Computed values

## AsInPt2 (space group Pmn21, No. 31), (1 0 0) face, 5.5 Å film
DFT (LDA) results
mean NN distance: 2.508 Å
separation of the film's two opposite outermost atomic planes: 3.782 Å
minimum interatomic distance: 2.443 Å

## Sc2InN3 (space group P-3m1), neutral In-on-Sc antisite (site 3 of 3), 48-atom cell, from the pure elements
r²SCAN+rVV10 results
ΔEf: 4.57 eV

## ZrO2 (zirconia) (space group P42/nmc, No. 137), (1 0 0) face, 8.9 Å film
DFT-PBE results
calculated smallest direct gap: 3.124 eV
expt.: ZrO2 (tetragonal, P42/nmc): smallest direct gap = 5.87 eV (film, nanostructure, 5 nm layers in Al2O3 nanolaminate, Al2O3 absorption subtracted, optical transmission and reflection)

## alpha-GeSe (space group Pnma), sheet, 2 layers
vdW-DF-cx results
IP: 4.62 eV
expt.: GeSe (orthorhombic layered, Pnma): ionisation energy = 5.48 eV (XPS)